1. tetragonal Al₅P₃As₂ (I4̄m2): rSCAN volume 21 A^3/atom
2. KLaHf2O6 (P4/mmm): PBEsol volume 14 A^3/atom
3. SnGeSb4Te8, sheet: PBEsol+D3(BJ)+SOC (remark: doubtful) E_vac − EF 5.1 eV
4. rhombohedral MoCu₅ intermetallic (R3̄c), under biaxial strain of +1.5% in the (0001) plane: PET-MAD-S 1.6 (machine-learned potential) E(ε) − E(0) 5.668 meV/atom, average of the two in-plane principal stresses (tension taken as positive) 4.824 GPa
5. hexagonal ScTi₆Nb intermetallic (P6̄m2), shear strain of +1.5% between the [11̄00] and [0001] directions: MACE-MPA-0 (machine-learned potential) E(ε) − E(0) 0.395 meV/atom, τ_shear 0.472 GPa
6. PdMnSi (P-62m): PET-OMat-S (machine-learned potential) B0 141 GPa
7. GaBN2 (P3m1): LDA hole eff. mass (directional harmonic avg.) 0.731 mₑ
8. tetragonal copper oxide (CuO) (P4₂/mmc), at p = 8 GPa: TPSS calculated E_gap 0.0 eV
9. indium gallium selenide (In₃GaSe₄), 2D form, ε_biax = +2% in plane: HSE06@PBE calculated Eg^dir 2.087 eV
10. trigonal titanium molybdenum nitride (TiMoN₂) (P3̄m1): PBEsol volume 10 A^3/atom
11. GaP (R-3m): PBEsol volume 20 A^3/atom [measured: GaP (F-43m): volume 20.24 Å³/atom (diffraction)]
12. rhombohedral indium aluminum phosphide (In₅Al₃P₈) (R3m), R3m-ordered, unlike-pair fraction 25%: SevenNet-0 (machine-learned potential) B0 65 GPa